Task: estimate the r2SCAN result for a (0001) surface slab of AcAt$_{3}$ (thickness of about 12 Å, with substitution of the outermost At by I).
Answer: calculated minimum direct energy gap 2.971 eV

Task: estimate the HISS result for the (1 0 0) Ag$_{2}$GeS$_{2}$Te surface in Imm2 (8.3 Å slab).
Answer: calculated minimum direct energy gap 2.283 eV

Task: estimate the HISS result for the (0 1 0) LaTaN$_{2}$O surface in Pbcm (8.4 Å slab).
Answer: calculated minimum direct energy gap 3.376 eV
Experimentally, bulk LaTaN2O (alloy, Imma) has a band gap of 2.0 eV (optical measurement).

Q: What does HISS give for IrGeP in Pmn21?
A: The calculated minimum direct energy gap is 1.348 eV and the directionally averaged hole effective mass (harmonic mean) is 0.210 m_0.

Q: What does HISS give for the (1 1 0) Pb$_{2}$SeO$_{4}$F$_{2}$ surface in C2/c (8.7 Å slab)?
A: The calculated minimum direct energy gap is 5.767 eV.

Task: estimate the r2SCAN result for Cd$_{2}$HgSe$_{2}$Te in P3m1 (remark: doubtful: the gap is so narrow that the bands may be crossed or inverted).
Answer: calculated minimum direct energy gap 0.031 eV

Task: estimate the HSE06 result for the (11$\bar{2}$0) wurtzite InBi surface (7.1 Å slab).
Answer: calculated minimum direct energy gap 1.100 eV

Task: estimate the HSE06 result for the (010) surface of CaAl2O4 in P21/m (9.4 Å film).
Answer: calculated minimum direct energy gap 5.348 eV

Q: What does optPBE-vdW give for the (100) surface of CsCuS in Cmcm (7.9 Å film) (remark: doubtful: the gap is so narrow that the bands may be crossed or inverted)?
A: The calculated minimum direct energy gap is 0.030 eV.

Q: What does r²SCAN+rVV10 give for the (0 1 0) GaAlS$_{2}$Se surface in Cm (11.2 Å slab)?
A: The calculated minimum direct energy gap is 2.327 eV.

Q: What does HSE06 give for the (11-20) surface of Sc2CSe in R3m (5.6 Å film)?
A: The calculated minimum direct energy gap is 1.610 eV.

Task: estimate the HSE12s+SOC result for the (100) surface of In4AlP2Sb3 in C2 (14.6 Å film).
Answer: calculated minimum direct energy gap 1.315 eV

Task: estimate the HSE06 result for the (11-20) surface of CdZn3Se2Te2 in P3m1 (6.3 Å film).
Answer: calculated minimum direct energy gap 2.769 eV

Task: estimate the PBEsol+D3(BJ) result for Ba$_{2}$PbF$_{6}$ in Immm.
Answer: calculated minimum direct energy gap 5.152 eV

Q: What does HISS give for InGa$_{2}$AsSb$_{2}$ in Imm2?
A: The calculated minimum direct energy gap is 0.928 eV.

Task: estimate the HSE06+D3(BJ) result for a sheet of La2GeI2 in P-3m1 (1 layer).
Answer: calculated minimum direct energy gap 0.826 eV and directionally averaged hole effective mass (harmonic mean) 0.599 m_0

Task: estimate the HSE03 result for a sheet of Lu2PbCl2 in R-3m (1 layer).
Answer: calculated minimum direct energy gap 0.964 eV

Task: estimate the r2SCAN result for the (0 1 0) Na$_{2}$TlAs surface in P2$_{1}$/m (11.3 Å slab).
Answer: calculated minimum direct energy gap 0.969 eV

Task: estimate the HSE06 result for KNa$_{2}$VSe$_{4}$ in I$\bar{4}$2m.
Answer: calculated minimum direct energy gap 1.920 eV

Q: What does HISS+SOC give for SiTe in Cmc2$_{1}$?
A: The calculated minimum direct energy gap is 1.363 eV.

Task: estimate the HISS result for the (10$\bar{1}$0) Cs$_{3}$ClBr$_{2}$ surface in P$\bar{3}$m1 (8.7 Å slab).
Answer: calculated minimum direct energy gap 4.585 eV

Q: What does HISS give for YSI in Pmmn?
A: The calculated minimum direct energy gap is 4.079 eV.

Q: What does PBEsol give for a sheet of HfTiPt2Se8 in C2 (2 layers)?
A: The calculated minimum direct energy gap is 0.771 eV.

Q: What does BEEF-vdW give for the (0 1 0) Bi$_{5}$Sb$_{7}$ surface in Cm (13.2 Å slab) (remark: doubtful: the gap is so narrow that the bands may be crossed or inverted)?
A: The calculated minimum direct energy gap is 0.358 eV.

Q: What does HSE06+D3(BJ) give for the (1 0 0) ordered In$_{0.5}$Ga$_{0.5}$S$_{0.5}$Se$_{0.5}$ surface in Pmn2$_{1}$ (7.7 Å slab)?
A: The calculated minimum direct energy gap is 1.959 eV.

Q: What does HISS+SOC give for In$_{2}$HfO$_{5}$ in Cmcm?
A: The calculated minimum direct energy gap is 5.122 eV and the directionally averaged hole effective mass (harmonic mean) is 1.371 m_0.

Task: estimate the optB86b-vdW result for Li3BrI2 in Imm2.
Answer: calculated minimum direct energy gap 4.241 eV

Task: estimate the HISS+SOC result for the (010) surface of RuSbAs in P21/c (12.8 Å film).
Answer: calculated minimum direct energy gap 0.880 eV

Q: What does r2SCAN give for the (0 0 1) Pb$_{2}$CdTe$_{3}$ surface in Immm (19.9 Å slab)?
A: The calculated minimum direct energy gap is 0.537 eV.

Q: What does PBEsol give for the (110) surface of LiCdBO3 in P-1 (8.8 Å film)?
A: The calculated minimum direct energy gap is 2.374 eV.

Task: estimate the HSE12 result for LaYO$_{3}$ in P6/mmm.
Answer: calculated minimum direct energy gap 3.604 eV

Task: estimate the HSE06 result for Ba2SbSnP in P21/m.
Answer: calculated minimum direct energy gap 0.883 eV